C12H12BBrCdN8 [#85]
functional: r²SCAN+rVV10
C16: 0.6 GPa

Sr2GaSbTe5 [Cmc21]
functional: r²SCAN+rVV10
C11: 76.0 GPa
C12: 19.7 GPa
C13: 30.5 GPa
C22: 50.6 GPa
C23: 30.1 GPa
C33: 48.3 GPa

TiMnS4 [#10]
functional: r²SCAN+rVV10
C44: 6.6 GPa
C55: 4.7 GPa
C66: 53.5 GPa
C15: 1.5 GPa
C25: -1.4 GPa
C35: 0.1 GPa

Pt3Cs2Se4 [#69]
functional: r²SCAN+rVV10
C11: 64.5 GPa
C12: 35.6 GPa
C13: 11.8 GPa
C22: 67.2 GPa
C23: 16.3 GPa
C33: 27.8 GPa

CoMgSc3 [#11]
functional: r²SCAN
C44: 34.7 GPa
C55: 15.2 GPa
C66: 14.6 GPa
C15: 8.5 GPa
C25: -7.7 GPa
C35: -5.1 GPa

Hf2CaP3 [#164]
functional: r²SCAN
C11: 204 GPa
C12: 51.8 GPa
C13: 64.3 GPa
C33: 184 GPa
C44: 87.2 GPa
C14: 27.5 GPa

Pd4Ge [#2]
functional: r²SCAN
C24: 9.7 GPa
C25: 5.1 GPa
C26: -8.9 GPa
C34: -11.9 GPa
C35: 13.0 GPa
C36: 7.2 GPa

VTiF6 [#148]
functional: r²SCAN+U
C15: -4.9 GPa

Zr7As4 [#12]
functional: r²SCAN
C11: 198 GPa
C12: 95.1 GPa
C13: 117 GPa
C22: 197 GPa
C23: 104 GPa
C33: 172 GPa

RhMgGe [#139]
functional: r²SCAN
C11: 190 GPa
C12: 58.6 GPa
C13: 65.1 GPa
C33: 176 GPa
C44: 34.8 GPa
C66: 86.6 GPa

AlB2-type zirconium diboride
functional: r²SCAN
C11: 577 GPa
C12: 55.4 GPa
C13: 122 GPa
C33: 441 GPa
C44: 256 GPa
experiment: C11 568 GPa (hexagonal), C12 56.9 GPa (single crystal, 300 K), C13 120.5 GPa (single crystal, 300 K), C33 436 GPa (single crystal, 300 K, rectangular parallelepiped resonance), C44 248 GPa (hexagonal)

PtMg2Sc [#63]
functional: r²SCAN
C11: 105 GPa
C12: 84.7 GPa
C13: 61.3 GPa
C22: 109 GPa
C23: 52.8 GPa
C33: 111 GPa